Simulation summary

crystal & space group & case & method & remark & volume [Å³ per atom] & measured \\
\hline
Na$_6$SbBi & P$\bar{6}$m2, #187 & - & DFT-PBE & - & 30.7 & - \\
Mg₃SSeTe & P3m1, trigonal & uniaxially strained by +1% along [11-20] & CHGNet 0.3.0 (machine-learned potential) & - & 27.8 & - \\
zinc-blende BeS & F-43m & - & PET-OMAD-S (machine-learned potential) & - & 14.2 & - \\
AuSbW$_2$O$_8$ & P2, #3 & - & MACE-MPA-0 (machine-learned potential) & - & 14.4 & - \\
selenium (Se) & P3$_1$21, #152 & (0001) biaxial strain, ε = -1.6% & r2SCAN+D3(BJ) & doubtful: it relaxed to a cell whose proportions differ from the given one's by over 8% & 26.3 & unstrained Se (P3121): volume = 26.10 Å³/atom (diffraction) \\
gallium aluminum arsenide GaAlAs$_2$ & P3m1, #156 & - & GFN1-xTB (tight binding) & - & 22.8 & - \\
Si3Sb4 & P63/m & - & SevenNet-0 (machine-learned potential) & - & 32.1 & - \\
SiSe2 & Ibam & +0.75% biaxial strain in the (100) plane & PBE+D3(BJ) & - & 27.3 & unstrained SiSe2 (Ibam): volume = 28.28 Å³/atom (diffraction) \\
bcc lanthanum & - & under an applied pressure of 1 GPa & DFT-r2SCAN & - & 37.2 & La (Fm-3m) at ambient pressure: volume = 37.03 Å³/atom (diffraction) \\
NaCl-type cadmium selenide & - & +1.2% uniaxial deformation along [111] & DFT-PBE & - & 23.8 & unstrained CdSe (P63mc): volume = 28.05 Å³/atom (diffraction) \\
Rh-Co compound RhCo & Pm$\bar{3}$m, #221 & - & DFT (LDA) & - & 12.0 & - \\
Ag-In-Au compound Ag$_3$In$_3$Au$_2$ & Pmm2, #25 & under an applied pressure of 4 GPa & DFT-r2SCAN & - & 18.7 & - \\
scandium monotelluride (ScTe) & P6$_3$/mmc, #194 & +3% uniaxial deformation along [11$\bar{2}$0] & DFT-r2SCAN & - & 25.8 & unstrained ScTe (P63/mmc): volume = 24.71 Å³/atom (293 K, diffraction) \\
calcium nickel germanide CaNi$_2$Ge$_2$ & I4/mmm, #139 & - & MACE-MPA-0 (machine-learned potential) & - & 16.7 & - \\
barium titanium hafnium oxide BaTi$_2$HfO$_6$ & R32, #155 & - & DFT-PBEsol & - & 12.0 & - \\
ScGeSbTe4 & Cmme & - & PET-OMat-S (machine-learned potential) & - & 30.8 & - \\
cadmium mercury selenide CdHgSe$_2$ & P$\bar{4}$m2, #115 & under an applied pressure of 3 GPa & SevenNet-0 (machine-learned potential) & - & 28.7 & - \\
tetragonal tungsten disilicide & I4/mmm, #139 & - & DFT-PBE & - & 13.7 & volume = 13.48 Å³/atom (diffraction) \\
zirconium tantalum fluoride ZrTaF$_6$ & Fm$\bar{3}$m, #225 & - & DFT-PBE & - & 18.2 & - \\
rock-salt PbSe & Fm-3m & -2% biaxial strain in the (111) plane & GFN1-xTB (tight binding) & - & 25.7 & unstrained PbSe (Fm-3m): volume = 28.71 Å³/atom (diffraction) \\
strontium indium tantalum oxide Sr$_2$InTaO$_6$ & Fm$\bar{3}$m, #225 & - & rev-vdW-DF2 & - & 13.9 & volume = 13.84 Å³/atom (diffraction) \\
GaScO3 & R3 & - & PET-MAD-S 1.6 (machine-learned potential) & - & 11.1 & - \\
ferric oxide (Fe$_2$O$_3$) & R$\bar{3}$c, #167 & (0001) biaxial strain, ε = -1% & PET-OMat-S (machine-learned potential) & - & 10.5 & unstrained Fe2O3 (R-3c): volume = 10.04 Å³/atom (diffraction) \\
La3Ni2B2N3 & I4/mmm & -2.4% biaxial strain in the (001) plane & DFT-PBEsol & - & 13.4 & unstrained La3Ni2B2N3 (I4/mmm): volume = 14.38 Å³/atom (diffraction) \\
potassium indium gallium selenide K$_2$InGaSe$_4$ & I$\bar{4}$2m, #121 & - & DFT (LDA) & - & 25.4 & - \\
yttrium palladium bismuth antimonide Y$_2$Pd$_2$BiSb & R3m, #160 & - & PET-OMat-S (machine-learned potential) & - & 24.7 & - \\
ZnGePAs & R3m, #160 & - & DFT-PBE & - & 22.3 & - \\
Ir-Co-Al compound IrCoAl$_2$ & P4/mmm, #123 & +2.4% uniaxial deformation along [100] & CHGNet 0.3.0 (machine-learned potential) & - & 12.8 & - \\
GaInNAs & P3m1, #156 & +2.4% uniaxial deformation along [11$\bar{2}$0] & MACE-MPA-0 (machine-learned potential) & - & 19.9 & - \\
zinc-blende gallium arsenide & F$\bar{4}$3m, #216 & - & DFT-PBEsol & - & 22.7 & volume = 22.59 Å³/atom (diffraction) \\
Cu-In-Al compound Cu$_2$InAl$_3$ & Fmm2, #42 & - & vdW-DF & - & 17.2 & - \\
AlCuC$_2$O$_6$ & R$\bar{3}$, #148 & - & WC & - & 9.0 & - \\